Simulation summary

Pt4AlSi in P4/mmm / r²SCAN / volume: 15.6 Å³/atom
Ti2Ru5GaB2 in P4/mbm / r²SCAN / volume: 12.5 Å³/atom
orthorhombic Ni<sub>4</sub>Ge<sub>3</sub>Te in No. 25 / r²SCAN / volume: 14.8 Å³/atom
orthorhombic Cs<sub>5</sub>As<sub>2</sub>Br<sub>2</sub> in No. 64 / r²SCAN+rVV10 / volume: 42.6 Å³/atom
orthorhombic BaAlSn in No. 62 / r²SCAN / volume: 32.0 Å³/atom
monoclinic CsLiPbSe<sub>2</sub> in No. 12 / r²SCAN+rVV10 / volume: 33.7 Å³/atom
tetragonal La<sub>2</sub>Au<sub>2</sub>Bi in No. 127 / r²SCAN+rVV10 / volume: 27.1 Å³/atom
rhombohedral potassium niobate in No. 160 / r²SCAN / volume: 13.0 Å³/atom [observed: KNbO3 (P4mm): volume 12.98 Å³/atom (diffraction)]
monoclinic Ce<sub>2</sub>Tc<sub>3</sub>Cu in No. 12 / r²SCAN / volume: 17.9 Å³/atom
orthorhombic NaSrCd<sub>2</sub>F<sub>8</sub> in No. 47 / r²SCAN / volume: 13.7 Å³/atom
Y2CuTe in Cmcm / r²SCAN+rVV10 / volume: 25.2 Å³/atom
monoclinic La<sub>4</sub>Rh<sub>2</sub>In<sub>5</sub> in No. 10 / r²SCAN / volume: 27.2 Å³/atom
monoclinic Ce<sub>2</sub>PuHf<sub>3</sub>N<sub>6</sub> in No. 12 / r²SCAN / volume: 13.5 Å³/atom
Ba3YRh2O9 in P-3m1 / r²SCAN / volume: 13.9 Å³/atom
trigonal KLaPuCl<sub>6</sub> in No. 163 / r²SCAN+rVV10 / volume: 32.8 Å³/atom
Laves phase U<sub>2</sub>Fe<sub>3</sub>Ge in No. 194 / r²SCAN / volume: 15.6 Å³/atom
orthorhombic K<sub>4</sub>SnTe<sub>2</sub>Se<sub>2</sub> in No. 62 / r²SCAN+rVV10 / volume: 36.7 Å³/atom
tetragonal TaCo<sub>2</sub>Cu in No. 139 / r²SCAN / volume: 12.6 Å³/atom
GdMgIn in P-62m / r²SCAN / volume: 25.9 Å³/atom
hexagonal Y<sub>3</sub>PtAg<sub>2</sub>In<sub>3</sub> in No. 189 / r²SCAN / volume: 22.7 Å³/atom
orthorhombic YSc<sub>3</sub>In<sub>4</sub> in No. 51 / r²SCAN / volume: 23.3 Å³/atom
tetragonal Ti<sub>4</sub>RhGa<sub>3</sub> in No. 123 / r²SCAN / volume: 15.4 Å³/atom
orthorhombic SrNbO<sub>3</sub> in No. 74 / r²SCAN / volume: 13.1 Å³/atom [observed: SrNbO3 (Pnma): volume 13.07 Å³/atom (diffraction)]
AgMn2InSe4 in I-42m / r²SCAN+rVV10 / volume: 26.0 Å³/atom
monoclinic C<sub>23</sub>H<sub>16</sub> in No. 4 / r²SCAN+rVV10 / volume: 9.2 Å³/atom [observed: volume 9.70 Å³/atom (100 K, diffraction)]
tetragonal NaBiGeCl<sub>6</sub> in No. 102 / r²SCAN+rVV10 / volume: 27.4 Å³/atom
monoclinic WRh<sub>2</sub>Pd<sub>4</sub> in No. 12 / r²SCAN / volume: 14.6 Å³/atom
La3Ag3Ga in C2/m / r²SCAN / volume: 26.9 Å³/atom
rhombohedral Y<sub>6</sub>TcO<sub>12</sub> in No. 148 / r²SCAN / volume: 13.4 Å³/atom
monoclinic GaGe<sub>3</sub>Cl<sub>7</sub> in No. 12 / r²SCAN+rVV10 / volume: 23.8 Å³/atom
orthorhombic Cu<sub>2</sub>P<sub>8</sub>Se<sub>3</sub>I<sub>2</sub> in No. 57 / r²SCAN+rVV10 / volume: 25.9 Å³/atom
YCoZn in C2/m / r²SCAN / volume: 18.0 Å³/atom